compound  space group  functional  cell volume per atom [Å^3/atom]  expt.
orthorhombic K<sub>2</sub>BeP<sub>2</sub>  Pnma, no. 62  r2SCAN+rVV10  22.6  -
rhombohedral Ag<sub>7</sub>ZrF<sub>15</sub>  R3m, no. 160  r2SCAN  14.5  -
triclinic AgPbVO<sub>4</sub>  P-1, no. 2  r2SCAN  19.2  -
cubic Ni<sub>3</sub>IrH  Pm-3m, no. 221  r2SCAN  9.6  -
cubic Li<sub>3</sub>P  Fm-3m, no. 225  LAK  13.1  Li3P (P63/mmc): volume 14.63 Å³/atom (167 K, diffraction)
orthorhombic FePt<sub>2</sub>Cu  Cmmm, no. 65  r2SCAN  13.7  -
monoclinic RbCo<sub>2</sub>O<sub>4</sub>  Cc, no. 9  r2SCAN+U  16.7  -
FrCuCl3  C2221  r2SCAN+rVV10  26.7  -
rhombohedral MgFeTi<sub>2</sub>O<sub>6</sub>  R3, no. 146  PBE  10.6  -
hexagonal NiHf<sub>2</sub>Te<sub>2</sub>  P6<sub>3</sub>/mmc, no. 194  r2SCAN+rVV10  24.4  -
triclinic PbAu<sub>2</sub>Cl<sub>4</sub>  P-1, no. 2  HSE06  30.9  -
tetragonal Ba<sub>2</sub>BiCuSe<sub>4</sub>  I-42d, no. 122  r2SCAN+rVV10  27.6  -
tetragonal BaScF<sub>5</sub>  P4/nmm, no. 129  r2SCAN+rVV10  13.9  -
FeAsS  Fdd2  r2SCAN  14.3  FeAsS (P-1): volume 14.54 Å³/atom (diffraction)
tetragonal PaBO<sub>4</sub>  I4<sub>1</sub>/amd, no. 141  r2SCAN  10.9  -
tetragonal ThFe<sub>2</sub>Si<sub>2</sub>  I4/mmm, no. 139  PBE  15.7  -
Cs3CoFeO5  Cmc21  r2SCAN+U  21.4  -
rhombohedral Sb(N<sub>3</sub>)<sub>3</sub>  R-3, no. 148  r2SCAN+D4  14.3  -
K2OsBr6  Fm-3m  PBE  32.5  volume 30.35 Å³/atom (diffraction)
monoclinic Li<sub>2</sub>SrCaF<sub>6</sub>  Cm, no. 8  HSE06  11.5  -
A-type Ce<sub>2</sub>O<sub>3</sub>  -  r2SCAN+U  15.9  Ce2O3 (P321): volume 15.80 Å³/atom (diffraction)
hexagonal Ca<sub>3</sub>Ru<sub>6</sub>B<sub>5</sub>  P-6m2, no. 187  r2SCAN  13.8  -
triclinic K<sub>2</sub>CuAuCl<sub>6</sub>  P-1, no. 2  r2SCAN+rVV10  24.7  -
monoclinic C<sub>6</sub>H<sub>6</sub>NBr<sub>3</sub>  P2<sub>1</sub>/m, no. 11  r2SCAN+D4  13.9  volume 14.00 Å³/atom (133 K, diffraction)